Q: What does r²SCAN+rVV10 give for Lu2WO6 in I-42m?
A: The volume is 13.4 Å³/atom.
As measured, Lu2WO6 (P2/c) has a volume of 11.96 Å³/atom (300 K, diffraction).

Task: estimate the GGA-PBEsol result for PdAl2Se4 in P-42m.
Answer: volume 23.4 Å³/atom